First-principles data

Within PBEsol, ordered Cd0.8Hg0.2Se0.2Te0.8 (space group I4mm) (using the Pb4HgSeTe4 cell parameters) (remark: doubtful: a control may not isolate what it is meant to, or may not be quite as described) is found to have a density of electronic states g(E) within roughly 0.2 eV on either side of the Fermi level of 0.617 states/eV per atom. When unstrained SiC (alpha, wurtzite, P63mc) is measured, the electron mass is 0.6 m_e (300 K). Within GFN1-xTB (tight binding), 21R-SiC (space group R3m) ([1-100]–[0001] shear strain: +6.75%) (remark: doubtful) is found to have a me* of 0.65 m_0. VN (space group I4/mmm) was studied in rMS-RPBEl, where its density of electronic states g(E) within roughly 0.4 eV on either side of the Fermi level equals 0.827 states/eV per atom. Within MS1, RbIBr2 (space group R-3m) (+2.4% axial strain along [0001] at fixed cross-section) is found to have a strain energy of 1.333 meV atom⁻¹ and an applied uniaxial stress (σ > 0 for tension) of 0.353 GPa. MnFe6Ge (space group P-6m2) (+3.6% strain applied along the [11-20] axis) was studied in HSE06, where its calculated electronic band gap equals 0.0 eV. Within LDA, rock-salt ZrC (space group Fm-3m) is found to have a calculated electronic band gap of 0.0 eV. In the lab, unstrained Sr2TiO4 (I4/mmm) shows a volume of 13.58 Å³/atom (diffraction). Within CHGNet 0.3.0 (machine-learned potential), Ruddlesden-Popper Sr2TiO4 ((001)-plane biaxial strain: +1.5%) is found to have a cell volume per atom of 14 Å³/atom. Within PBEsol, FeCo9Pt2 (space group P3m1) ((11-20)-plane biaxial strain: +2%) is found to have an εzz (z normal to the (11-20) plane) of -1.378 %. Within PBEsol, LaMnSiN (space group P4/nmm) (ferromagnetic configuration) is found to have an a-axis length of 3.771 Å, a c-axis length of 8.559 Å, a density ρ of 6.438 g/cm³ and an average nearest-neighbour interatomic distance of 2.093 Å. Ba3Sc2Bi4 (space group C2/m) ((100)-plane biaxial strain: +0.75%) was studied in r²SCAN, where its me* equals 1.14 m_0. W2Ru (space group Cmcm) was studied in HSE06, where its density of electronic states g(E) within roughly 0.2 eV on either side of the Fermi level equals 0.625 states/eV per atom. Within WC, TaCo4Al3 (space group P4/mmm) is found to have a density of electronic states g(E) within roughly 0.2 eV on either side of the Fermi level of 0.414 states/eV per atom. Fe3Mn2PdNi6 (space group Pmm2) was studied in HSE06 (remark: doubtful: the cell isn't fully relaxed), where its net magnetization equals 1.9 μ_B/atom. Within HSE06, delafossite CuInO2 (space group R-3m) is found to have a calculated smallest direct gap of 2.647 eV and an orientationally averaged effective hole mass (harmonic average) of 2.416 m_0. In the lab, unstrained YCoIn5 (P4/mmm) shows a = 4.551, c = 7.433 Å. Within r²SCAN, YCoIn5 (space group P4/mmm) (+1.6% uniaxial strain along [001]) is found to have an a-axis length of 4.530 Å, a c-axis length of 7.574 Å, a density ρ of 7.712 g/cm³, an average nearest-neighbour interatomic distance of 2.836 Å, a distance from yttrium to the closest atom in its first coordination shell of 3.204 Å and a longest Y–neighbour distance in the first coordination sphere of 3.256 Å. Ge6HfSe8 (space group R-3) was studied in r2SCAN+rVV10, where its me* equals 0.40 m_0. Rb (space group I4_1/amd) was studied in LDA (VWN) (remark: doubtful: it includes the strain energy of another functional's geometry), where its total energy with respect to the body-centered cubic phase equals 58.61 meV atom⁻¹. Within TASK, C6H14P4O4Te2 (space group P-1) (+2.4% biaxial strain in the (001) plane) is found to have a me* of 0.96 m_0. Within LAK, ordered SnS0.4Se0.2Te0.4 (space group I4mm) is found to have a cell volume per atom of 32 Å³/atom. ordered Ga2Te0.5Se2.5 (space group C2) was studied in PBEsol, where its bulk modulus B0 equals 68 GPa. Within MACE-MPA-0 (machine-learned potential), MnNi2Al3 (space group P4/mmm) is found to have an elastic stiffness constant C44 of 116.6 GPa, an isotropic Poisson ratio (VRH) of 0.300, a longitudinal acoustic velocity (polycrystalline average) of 6.091 km/s, a vt (polycrystal) of 3.256 km/s and a Debye temperature from elastic constants of 468.3 K. BaSrZrS4 (space group P2_1/m) (using the BaSrTiS4 cell parameters) was studied in HSE06, where its average nearest-neighbour interatomic distance equals 2.559 Å and its mean distance d_avg of the 4 nearest atoms from the Zr site equals 2.368 Å. ordered Al0.5Ga0.5N (space group P3m1) was studied in HSE06, where its calculated electronic band gap equals 3.5 eV. Y2CoPdC (space group P4/mmm) ((001)-plane biaxial strain: +1%) was studied in BEEF-vdW, where its calculated electronic band gap equals 0.0 eV. Nb2Pt3S6Se4 (space group P3m1) was studied in r2SCAN+D3(BJ), where its cell volume per atom equals 20 Å³/atom. Na2CO3 (space group P21/m) was studied in TASK, where its me* equals 2.41 m_0. W4NiGaS8 (space group F-43m) was studied in r²SCAN, where its bulk modulus B0 equals 140 GPa. Ti2SbBi (space group R-3m) was studied in r²SCAN, where its bulk modulus B0 equals 87 GPa. Within SevenNet-0 (machine-learned potential), InTlBr6 (space group R-3) is found to have a cell volume per atom of 34 Å³/atom. Within r²SCAN, V5Ru2Fe (space group I4/mmm) (+1% strain applied along the [001] axis) is found to have an average transverse strain of -0.261 %. Experiment gives unstrained Pd2As (phase not stated) a band gap of 0 eV (a metal, no gap). Within AM05, Pd2As (space group Cmc2_1) ((001)-plane biaxial strain: -3.6%) is found to have a calculated electronic band gap of 0.0 eV. Within r²SCAN, AgCuIn (space group P-6m2) is found to have a cell volume per atom of 17 Å³/atom.